Simulation summary

monoclinic Ni₃RhSi₄ (nickel rhodium silicide) [P2₁/m, No. 11]
functional: r²SCAN
mean atomic volume: 12.4 A^3/atom

orthorhombic Dy₃GaO₆ (dysprosium gallium oxide) [Cmc2₁, No. 36]
functional: r²SCAN
E_form: -3.47 eV/atom

GaSiO3 [I41/a]
functional: HSE
calculated electronic band gap: 4.44 eV

tetragonal In₃AsSe₂ [I4/mmm, No. 139]
functional: r2SCAN+rVV10
E_form: -0.48 eV/atom

cubic Co₂HfGa intermetallic [Fm-3m, No. 225]
functional: r²SCAN
G: 95 GPa
modulus of elasticity in tension: 239 GPa

Pr2C2H [P21/m]
functional: r²SCAN
remark: 4f levels left out
calculated electronic band gap: 0.00 eV

monoclinic Zn₃TeS₂ [Cc, No. 9]
functional: Boltzmann equation in r2SCAN
ratio of coherence conductivity κc to total lattice thermal conductivity κL at 300 K (BTE with the r2SCAN functional): 1.07 %
ratio of the largest to the smallest principal lattice thermal conductivity at 300 K calculated with r2SCAN: 1.17
smallest principal value of the lattice thermal conductivity tensor at 300 K calculated with the r²SCAN functional: 12.53 W/mK
mean relative phonon linewidth at 300 K (r2SCAN): 1.7 %
BTE-calculated mean phonon thermal conductivity κph at 300 K using the r²SCAN functional: 13.52 W/mK

monoclinic Pr₂Rh₂Ge (praseodymium rhodium germanide) [C2/c, No. 15]
functional: r²SCAN
E_form: -0.84 eV/atom

Dy2Ti2O7 [Fd-3m]
functional: r2SCAN0
high-frequency dielectric constant: 4.67
frequency of the lowest Γ-point optical mode: 32 1/cm
highest Γ-point phonon frequency including LO–TO splitting: 822 1/cm
experimental value: electronic permittivity 5 (parameter of oscillator fit to infrared reflectivity)

cubic hafnium(IV) nitride [I-43d, No. 220]
functional: r²SCAN
maximum directional lattice thermal conductivity at 300 K from the Boltzmann transport equation with r2SCAN: 6.76 W/mK

orthorhombic Mg₄NiIn intermetallic [Immm, No. 71]
functional: r²SCAN
bulk modulus K: 49 GPa

zincblende gallium(III) phosphide [F-43m, No. 216]
functional: r²SCAN
E_form: -0.52 eV/atom
experimental value: formation enthalpy -100 kJ/mol (298 K, thermochemical tables)

orthorhombic TiFe₁₄Si (titanium iron silicide) [Cmmm, No. 65]
functional: r²SCAN
largest atomic magnetic moment: 2.81 Bohr magnetons
μ_0M_s: 2.09 T
magnitude of the spin polarisation of the Fermi-level density of states: 39 %
magnetic energy difference ΔE = E_other − EFM (lowest-energy other order): 62 meV per magnetic atom

tetragonal DyFe₂Si₂ (dysprosium iron silicide) [I4/mmm, No. 139]
functional: r2SCAN+DMFT at 600 K with a fixed double counting, paramagnetic, with an assumed rate for phonons
DMFT-calculated specific electrical resistance at 600 K: 101 μΩ·cm

monoclinic Ba₃Ag₃Zn intermetallic [C2/m, No. 12]
functional: r²SCAN
phonon-limited resistivity at 300 K along the most conductive direction (r2SCAN): 55.08 μΩ·cm

SrTl2 [P63/mmc]
functional: optB86b-vdW
magnetic moment: 0.00 μB per atom

monoclinic Bi₂CoMnO₆ (bismuth cobalt manganese oxide) [C2/c, No. 15]
functional: PBEsol+U, on the structure from r2SCAN+U, of the electrons alone, at long wavelengths
linear birefringence: 0.130
refr. index: 3.052

tetragonal AgIn₅Te₈ (silver indium telluride) [P-42m, No. 111]
functional: HSE
mean atomic volume: 36.0 A^3/atom

L10 NiPt [P4/mmm, No. 123]
functional: r2SCAN+rVV10
bulk modulus K: 245 GPa

monoclinic Ho₃Pt₇Ge₄ (holmium platinum germanide) [C2/m, No. 12]
functional: isotropic Eliashberg theory in r2SCAN
superconducting Tc within the isotropic approximation to Eliashberg theory: 1.1 K

monoclinic ordered CaSiSb₁.₅P₀.₅ (101) [C2, No. 5]
functional: r²SCAN
surface energy: 0.52 J/m²

tetragonal scheelite bismuth orthovanadate
functional: the Bethe-Salpeter equation for an X-ray absorption spectrum (on r2SCAN's bands)
BSE-calculated cross-section σ at the first peak of the oxygen K-edge NEXAFS spectrum: 1.61 Mb

trigonal Ge₂Te₃ [P-31m, No. 162]
functional: r2SCAN+rVV10
E_form: -0.04 eV/atom

orthorhombic ordered ZnSn₀.₅Ge₀.₅N₂ [Pmn2₁, No. 31]
functional: r2SCANh
calculated electronic band gap: 1.80 eV